TiNiGe half-Heusler by HSE06 -> theoretical lowest direct bandgap 1.842 eV
Ga$_2$AlN$_3$ (No. 164), at the lattice parameters of Sc$_2$AlN$_3$ by GW (G0W0 from PBE) -> theoretical lowest direct bandgap 2.568 eV; vs experimental value: Ga2AlN3 (alloy, P63mc): band gap = 4.09 eV (film, photoluminescence peak)
AlBPSb (No. 156) by GW (G0W0 from PBEsol) -> theoretical lowest direct bandgap 1.797 eV
B$_2$NP (No. 122), ε$_{biax}$ = +0.5% in the (110) plane by vdW-DF-C09 -> theoretical lowest direct bandgap 2.325 eV
CdZnTe2 (R3m) by HSE06@PBE -> theoretical lowest direct bandgap 1.531 eV
KSnAs (No. 186) by HSE06 -> theoretical lowest direct bandgap 1.001 eV
hexagonal La2O2S (P-3m1), +2.4% biaxial strain in the (0001) plane by GGA-PBE -> theoretical lowest direct bandgap 3.308 eV
MgZnO$_2$ (No. 187), ε$_{biax}$ = -2% in the (0001) plane by HSE06@PBE -> theoretical lowest direct bandgap 3.900 eV; vs experimental value: MgZnO2 (alloy, P63mc): band gap = 4.5 eV (film)
rock-salt barium sulphide, ε$_{biax}$ = -2% in the (001) plane by GLLB-SC -> theoretical lowest direct bandgap 4.225 eV; vs experimental value: unstrained BaS (NaCl structure, Fm-3m): smallest direct gap = 3.94 eV (2 K, at X)
akimotoite (magnesium metasilicate), under 12 GPa pressure by HSE06@PBE -> theoretical lowest direct bandgap 8.750 eV; vs experimental value: MgSiO3 (enstatite, Pbca) at ambient pressure: band gap = 8.8 eV (300 K, normal-incidence specular reflectance)
zinc-blende cadmium(II) sulfide (No. 216), -3.6% biaxial strain in (001), no Poisson relaxation by GGA-PBEsol -> theoretical lowest direct bandgap 1.067 eV; vs experimental value: unstrained CdS (cubic, F-43m): band gap = 2.41 eV
B$_2$AsSb (No. 160), ε$_{biax}$ = +3% in the (11$\bar{2}$0) plane by GGA-PBEsol -> theoretical lowest direct bandgap 1.004 eV
Ba$_2$PCl (No. 166) by r²SCAN -> theoretical lowest direct bandgap 1.446 eV
YScAlN$_3$ (No. 156) by LDA -> theoretical lowest direct bandgap 1.321 eV
Zn$_4$S$_3$Se (No. 215) by HSE06@PBE -> theoretical lowest direct bandgap 3.026 eV
Sc2AlN3 (P-3m1) by GW (G0W0 from PBEsol) -> theoretical lowest direct bandgap 2.975 eV